* Bi2 Cu1 O4 in I4/mmm, no. 139: r2SCAN+U largest sphere-integrated spin magnetic moment 0.57 μ_B; vs lab value: Bi2 Cu1 O4 (P4/ncc): ordered moment = 0.93 μB (for Cu, 1.5 K, neutron powder diffraction)
* K2 Mn1 S4 Zn2 in C2/m, no. 12: r2SCAN shifted to the HSE06 gap theoretical absorption onset relative to the band gap 0.93 eV, energy at which direct absorption first reaches 10 per micrometre 4.44 eV, linear absorption coefficient (direct transitions, 589 nm) 0.00 per μm, maximum theoretical PV efficiency for a 0.5-micrometer-thick absorber (direct absorption only) 1.2 %